At the DFT-PBE level, tetragonal sodium neodymium oxide (NaNdO₂) in I4₁/amd, no. 141 (in the unit cell of NaGdO₂) shows a largest single-site spin moment (m_max) of 2.889 μ_B.
According to DFT-PBE, rhombohedral NiO₉P₃Rb in R3, no. 146 has a largest single-site spin moment (m_max) of 1.646 μ_B.
At the DFT-PBE level, Na3FeO4 in Pmn21 (+0.8% biaxial strain in the (001) plane) shows a largest single-site spin moment (m_max) of 2.104 μ_B.
At the DFT (r2SCAN) level, orthorhombic bismuth cobalt oxide (Bi₂Co₄O₉) in Pbam, no. 55 shows a largest single-site spin moment (m_max) of 0.420 μ_B.
According to PBE+U, hexagonal europium iron antimonide (Eu₂FeSb₂) in P6₃mc, no. 186 has a largest single-site spin moment (m_max) of 6.740 μ_B.
At the DFT-PBEsol level, trigonal Co-Pd compound Co₆Pd in P3̄m1, no. 164 ((0001) in-plane biaxial strain of +0.75%) shows a largest single-site spin moment (m_max) of 1.727 μ_B, a total energy per atom referenced to zero strain of 1.822 meV/atom and a mean biaxial stress (tension positive) of 3.429 GPa.
According to PBE+U, tetragonal cesium potassium manganese fluoride (CsK₂MnF₇) in P4/mbm, no. 127 has a largest single-site spin moment (m_max) of 2.970 μ_B.
According to DFT-PBEsol, orthorhombic niobium tungsten vanadium oxide (NbWV₂O₈) in Imm2, no. 44 (remark: doubtful) has a largest single-site spin moment (m_max) of 1.671 μ_B.
At the DFT-PBE level, tetragonal La-Ni-Sn compound LaNi₄Sn₂ in I4/mcm, no. 140 shows a largest single-site spin moment (m_max) of 0.000 μ_B.
According to hybrid DFT (HSE06), rhombohedral MnSe (manganese selenide) in R3̄m, no. 166 has a largest single-site spin moment (m_max) of 4.454 μ_B.
At the DFT (r2SCAN) level, orthorhombic cadmium manganese telluride (CdMnTe₂) in Cmmm, no. 65 ((100) in-plane biaxial strain of +2%) shows a largest single-site spin moment (m_max) of 4.389 μ_B.
According to DFT-PBEsol, orthorhombic lithium manganese fluoride (Li₂MnF₄) in Cmmm, no. 65 ((001) in-plane biaxial strain of +2%) has a largest single-site spin moment (m_max) of 4.546 μ_B, a total energy per atom referenced to zero strain of 1.881 meV/atom and a mean biaxial stress (tension positive) of 1.840 GPa.
According to DFT-PBEsol, tetragonal potassium magnesium chromium fluoride (K₂MgCrF₆) in I4/mmm, no. 139 (at p = 5 GPa) has a largest single-site spin moment (m_max) of 3.442 μ_B.
At the PBE+U level, triclinic InO₆SbV₂ in P1, no. 1 shows a largest single-site spin moment (m_max) of 2.630 μ_B.
At the DFT-PBEsol level, CsKMnF4 in I4mm (on the lattice of RbKMnF4) shows a largest single-site spin moment (m_max) of 4.436 μ_B.
At the DFT (r2SCAN) level, orthorhombic barium chromium oxide (BaCr₂O₄) in Pmn2₁, no. 31 shows a largest single-site spin moment (m_max) of 2.850 μ_B.
At the hybrid DFT (HSE06) level, cubic MnTe (manganese telluride) in Fm3̄m, no. 225 (spins antiparallel between neighbouring (111) planes) shows a largest single-site spin moment (m_max) of 4.367 μ_B. Experimentally, MnTe (hexagonal NiAs type, P63/mmc) has an ordered moment of 4.8 μB (for Mn, neutron diffraction).
At the HSE03 level, trigonal CuFeOTe in P3m1, no. 156 (remark: not the ground state) shows a largest single-site spin moment (m_max) of 3.439 μ_B.
At the DFT (r2SCAN) level, orthorhombic rubidium manganese fluoride (RbMn₃F₁₀) in Pmma, no. 51 shows a largest single-site spin moment (m_max) of 4.040 μ_B.
At the DFT (r2SCAN) level, layered lithium chromium oxide in R3̄m, no. 166 (remark: not the ground state) shows a largest single-site spin moment (m_max) of 2.871 μ_B. Experiment gives it an ordered moment of 2.68 μB (for Cr, give or take 0.13).
At the DFT-PBEsol level, CdMnSeTe in Cm (-1.5% biaxial strain in the (001) plane, other dimensions held) shows a largest single-site spin moment (m_max) of 4.289 μ_B, a total energy per atom referenced to zero strain of 4.560 meV/atom and a mean biaxial stress (tension positive) of -1.678 GPa.
At the DFT-PBE level, orthorhombic CN₃V₄ in Cmmm, no. 65 (in the unit cell of Nb₄CN₃) (remark: doubtful) shows a largest single-site spin moment (m_max) of 0.306 μ_B.
At the DFT-PBE level, cubic Y-Cr-Ga compound Y₄CrGa₁₂ in Im3̄m, no. 229 shows a largest single-site spin moment (m_max) of 1.960 μ_B.
At the mBJ level, MgCoF4 in Cmmm shows a largest single-site spin moment (m_max) of 2.860 μ_B.